Calculated properties

WC run on Au2ZnSiS4 (space group I-4) finished: computed min. direct gap = 0.785 eV
GW (G0W0 from PBE) run on B3 MgTe, under biaxial strain of -0.5% in the (110) plane finished: computed min. direct gap = 3.704 eV; vs experiment: unstrained MgTe (F-43m): band gap = 3.5 eV (quoted in the Experimental column of Table 1)
PBEsol+U run on orthorhombic Ba1 Ca1 O6 Ti2 (space group Pmm2, No. 25), under biaxial strain of -1.2% in the (100) plane finished: computed min. direct gap = 2.561 eV
rVV10 run on monoclinic C7 Cl5 N1 (space group Pc, No. 7) finished: computed min. direct gap = 2.844 eV
HSEsol run on tetragonal Ag1 Ba2 Ga1 O4 (space group P4/mmm, No. 123), constrained to the Ba2ScAgO4 lattice finished: computed min. direct gap = 2.445 eV
DSH run on monoclinic Ag2 As2 Cu1 Fr3 (space group C2/m, No. 12) finished: computed min. direct gap = 2.234 eV
TPSSh run on tetragonal As4 Cd1 Ga2 Sn1 (space group I-42m, No. 121) finished: computed min. direct gap = 0.422 eV
HSE06 run on NaBiPb2O6 (space group C2/m) finished: computed min. direct gap = 1.805 eV, hole effective mass (harmonic mean over directions) = 1.801 m0
HSE06 run on orthorhombic Ba2 Hf1 S1 Se1 Te2 (space group Immm, No. 71) finished: computed min. direct gap = 0.838 eV
HSE06 run on LuScB2O6 (space group R-3) finished: computed min. direct gap = 6.589 eV, hole effective mass (harmonic mean over directions) = 1.502 m0
HSE06+D3(BJ) run on Cd2Al2Te5 (space group P-3m1) finished: computed min. direct gap = 0.857 eV
GAM run on monoclinic Hf2 O8 Ti1 Zr1 (space group C2/m, No. 12), under biaxial strain of +0.5% in the (001) plane finished: computed min. direct gap = 2.450 eV